| Crystal | Symmetry | System | lab value | Functional | Remark | Result |
|---|---|---|---|---|---|---|
| RaFe2Bi2 | I4/mmm | on the lattice of RaMn2Bi2 | - | DFT-PBEsol | - | net moment 1.11 μB per atom |
| Pt3V2 | Immm, No. 71 | +3% biaxial strain parallel to (100) | - | DFT-r2SCAN | - | longest distance from Pt to its first shell of neighbours 2.863 Å; strain normal to the (100) plane -1.391 % |
| Li4Sr2Ba | Immm, No. 71 | - | - | DFT-HSE06 | doubtful: it relaxed to a cell whose proportions differ from the given one's by over 8% | energy of formation 0.03 eV per atom |
| CaIrO3-type Al2O3 | - | at p = 4.5 GPa | Al2O3 (R-3c) at ambient pressure: volume = 8.53 Å³/atom (diffraction) | rigid-ion Morse (force field) | - | volume 8.0 Å³ per atom |
| Mg2PN3 | Cmc21 | -0.75% uniaxial strain along [001] | unstrained Mg2PN3 (Cmc21): optical gap = 5.0 eV (at an unstated temperature, by diffuse reflectance spectroscopy) | RS-DDH | - | calculated band gap 5.77 eV |
| ordered MgBe2Se1.5Te1.5 | P3m1, No. 156 | - | - | DFT (LDA) | doubtful: it includes the strain energy of another functional's geometry | energy of formation -0.63 eV per atom |
| Ba2SeH2 | I4/mmm, No. 139 | -0.8% strain applied along the [100] axis | - | PET-MAD-S 1.6 (machine-learned potential) | - | volume 24.0 Å³ per atom |
| NbHf4C4 | I4/m, No. 87 | -2% biaxial strain parallel to (001) | - | DFT-PBEsol | - | density of states within about 0.2 eV of the Fermi level 0.452 states/eV per atom; energy relative to the unstrained cell 16.87 meV/atom; mean in-plane stress, positive in tension -10.39 GPa |
| Au2CuSb4 | R-3m | - | - | HISS | - | calculated band gap 0.00 eV |
| CuTcF6 | R-3, No. 148 | +1.5% biaxial strain parallel to (0001) | - | DFT-PBEsol | - | energy relative to the unstrained cell 0.153 meV/atom; mean in-plane stress, positive in tension 0.528 GPa |
| Pb2SnTiO6 | Fm-3m | +2.25% biaxial strain in the (001) plane | - | DFT-r2SCAN | - | density 8.470 g/cm³; mean distance to the nearest neighbour 2.152 Å; shortest distance from O to its first shell of neighbours 1.922 Å; longest distance from O to its first shell of neighbours 2.092 Å; strain normal to the (001) plane -1.612 % |
| Pb4SO7 | R3, No. 146 | - | - | DFT-PBEsol | - | lattice constant a 7.877 Å; lattice constant c 9.239 Å; density 9.762 g/cm³; mean distance to the nearest neighbour 2.220 Å |